DFT results

- Al4CO4 (Cmc21, no. 36): r2SCAN+rVV10 K_0 139 GPa
- PtAs2 (C2/c, no. 15): HSE E_f -0.5 eV atom⁻¹; vs expt.: PtAs2 (Pa-3): formation enthalpy = -176 kJ/mol (give or take 0.051, at 298 K, from decomposition pressures by torsion effusion)
- LiAgI2 (P3m1), (10-10) surface: r²SCAN surface energy γ 0.1 J/m²
- C3N3Cl3 (C2/c), (50-2) surface: r2SCAN+D4 surface energy γ 0.1 J/m²
- Bi2In2Te5 (P-3m1, no. 164): r2SCAN+rVV10 E_f -0.3 eV atom⁻¹
- V2Cr2C3(3 1 -1) surface (C2/m, no. 12): r²SCAN surface energy γ 1.7 J/m²
- monoclinic double perovskite Sr2CrSbO6 (C2/m, no. 12): r2SCAN+U (remark: not an altermagnet) transport spin polarization for the optimal current direction 0.00 %, largest altermagnetic band splitting 0.00 eV, mean altermagnetic band splitting 0.000 eV
- YCu4Al2 (I4/mmm, no. 139): r²SCAN calculated band gap E_g 0.0 eV
- CaZnF4 (Cmc21, no. 36): r²SCAN G-modulus 24 GPa, Young's modulus (Y) 66 GPa
- YScSi (I4/mmm): r²SCAN magnetic moment per atom 0.3 μB per atom
- Ag2MgSiSe3S (Cm): HSE calculated minimum direct band gap 1.99 eV, calculated band gap in the presence of spin-orbit coupling 1.90 eV
- RbInBr2 (R-3m, no. 166): AFQMC on cohesion (against r2SCAN+rVV10) AFQMC correction to E_coh 0.02 eV atom⁻¹
- Zr2MoO6 (P-1, no. 2): r2SCAN+U K_0 229 GPa
- Ti3S (I-4, no. 82): r²SCAN calculated band gap E_g 0.0 eV; vs expt.: Ti3S (phase not stated): band gap = 0 eV (metallic, no gap)
- Tl2O3 (R-3c): r²SCAN mass density 10.52 g/cm3, energy relative to the most stable decomposition products 23 meV atom⁻¹, E_coh 3.27 eV atom⁻¹, total density of states (TDOS) at E_F 0.05 per eV per atom; vs expt.: Tl2O3 (Ia-3): density = 10.11 g/cm³, cohesive energy = 3.12 eV per atom (heats of formation)
- Li2BaSiTe4 (I-42m, no. 121): r2SCAN+rVV10 magnetic moment per atom 0.0 μB per atom